At the r2SCAN+U level, trigonal LiCoO2 (P-3m1) (remark: without LO-TO splitting) shows a top zone-centre optical mode of 636 1/cm. Experimentally, LiCoO2 (rhombohedral layered, R-3m) has a highest zone-centre phonon of 595 cm⁻¹ (Raman spectroscopy).
At the r2SCAN meta-GGA level, Ca3B2N4 (Pm-3m) (remark: without LO-TO splitting) shows a top zone-centre optical mode of 1807 1/cm.
At the r2SCAN+rVV10 level, brannerite-type ZnV2O6 (remark: without LO-TO splitting) shows a top zone-centre optical mode of 936 1/cm. When ZnV2O6 (C2/m) is measured, the highest zone-centre phonon is 914 cm⁻¹ (powder, Raman).
According to r2SCAN+rVV10, rhombohedral CsInO (R3m) (remark: without LO-TO splitting) has a top zone-centre optical mode of 339 1/cm.